Computed values

Q: What does DFT-r2SCAN give for GaBeCoTi (space group F$\bar{4}$3m)?
A: The mean atomic volume is 11.7 Å3/atom.

Task: estimate the r2SCAN shifted to the HSE06 gap result for CaY2F8 (space group Cm).
Answer: zero-frequency electronic refractive index 1.52, high-frequency relative permittivity 2.32, optical constant n at 589 nm 1.53, zero-frequency electronic birefringence Δn(0) 0.038, birefringence value (Δn) at λ = 589 nm 0.040 and Abbe number (ν$_{d}$) 100

Task: estimate the DFT-r2SCAN result for AlGa$_{2}$Mg$_{6}$ (space group C2/m).
Answer: interband part of Im ε(ω) at a photon energy of 0.5 eV 129, interband part of Im ε(ω) at a photon energy of 0.75 eV 87, interband part of Im ε(ω) at a photon energy of 1 eV 58, interband part of Im ε(ω) at a photon energy of 1.25 eV 51, interband part of Im ε(ω) at a photon energy of 1.5 eV 43 and interband part of Im ε(ω) at a photon energy of 2 eV 19

Task: estimate the DFT-r2SCAN result for In$_{5}$Ir$_{3}$Ca$_{2}$ (space group Cmc2$_{1}$).
Answer: mean atomic volume 21.5 Å3/atom

Q: What does r2SCAN+rVV10 give for C12H8Cl2O9Pb2S2 (space group P-1)?
A: The mean Bader effective charge Q$_{B}$ of Pb is 1.54 e, the mean Bader effective charge Q$_{B}$ of H is 0.22 e, the mean Bader effective charge Q$_{B}$ of C is 0.09 e, the mean Bader effective charge Q$_{B}$ of O is -1.35 e, the mean Bader effective charge Q$_{B}$ of S is 3.36 e and the mean Bader effective charge Q$_{B}$ of Cl is -0.25 e.

Task: estimate the DFT-r2SCAN result for Zn$_{9}$Pt$_{2}$Y$_{3}$ (space group Immm).
Answer: mean Bader effective charge Q$_{B}$ of Y 1.69 e, mean Bader effective charge Q$_{B}$ of Pt -1.37 e and mean Bader effective charge Q$_{B}$ of Zn -0.26 e

Q: What does r2SCAN+rVV10 give for C$_{10}$H$_{12}$Se$_{4}$ (space group P2$_{1}$/c)?
A: The ΔE(VB1–VB2) is 0.00 eV.

Q: What does HSE06 with spin–orbit coupling give for CuCaP (space group P6$_{3}$/mmc)?
A: The electron effective mass along the lightest direction is 0.69 m_0, the m$_{e}$* (heaviest direction) is 0.75 m_0, the conduction-band density-of-states effective mass is 2.5 m_0, the N$_{C}$ (300 K) is 9.9e+19 cm^-3, the hole mass is 0.23 m_0 and the hole effective mass along the lightest direction is 0.17 m_0.
In experiments on CuCaP (P63/mmc), the hole mass is 0.44 m_e (film).

Task: estimate the DFT-r2SCAN result for SnAl$_{2}$Au$_{8}$ (space group C2/m).
Answer: shortest Au–Al bond length 2.59 Å and shortest Au–Sn bond length 2.89 Å

Task: estimate the r2SCAN+rVV10 result for C$_{7}$H$_{6}$AuCl$_{3}$N$_{2}$ (space group Cc).
Answer: ΔE$_{f}$ -0.13 eV/atom

Q: What does r2SCAN+rVV10 give for C$_{11}$H$_{12}$Cl$_{2}$ (space group P$\bar{1}$)?
A: The K/G is 1.80, the longitudinal wave speed c$_{L}$ is 3.59 km s⁻¹, the transverse speed of sound is 2.03 km s⁻¹, the average elastic wave velocity v$_{m}$ is 2.26 km s⁻¹, the θ$_{Debye}$ is 314 K and the minimum phonon thermal conductivity is 0.93 W/m-K.

Task: estimate the r2SCAN+U result for CsU2(PO4)3 (space group P21/c).
Answer: saturation magnetisation μ_0M_s 0.15 T